DFT results

According to SevenNet-l3i5 (machine-learned potential), Ag2Ga2SeS3 [P1] (ε_biax = -1.2% in the (001) plane) has a volume of 23.0 A^3/atom. According to PET-OMat-S (machine-learned potential), Mn2SnS4 [Cmmm] (ε_biax = +1.2% in the (001) plane) has a volume of 20.5 A^3/atom. According to SCAN, Mg4HfSiO8 [C2/m] (-1% uniaxial strain along [010]) has a volume of 10.5 A^3/atom. At the PBE level, Ti2CO2 [I-4m2] (at p = 3 GPa) shows a volume of 12.6 A^3/atom. At the MACE-MPA-0 (machine-learned potential) level, SrCaZr2O6 [I-42m] shows a volume of 14.0 A^3/atom. According to r2SCAN, greenockite (cadmium sulfide) has a volume of 25.3 A^3/atom. As measured, CdS (P63mc) has a volume of 25.12 Å³/atom (diffraction). At the SevenNet-0 (machine-learned potential) level, SrPbGe2O6 [P4/mmm] (+0.75% uniaxial deformation along [001]) shows a volume of 11.7 A^3/atom. At the MACE-MPA-0 (machine-learned potential) level, cubic K3Sb [Fm-3m] (at 1 GPa) shows a volume of 35.3 A^3/atom. In the lab, K3Sb (Fm-3m) at ambient pressure shows a volume of 38.29 Å³/atom (diffraction).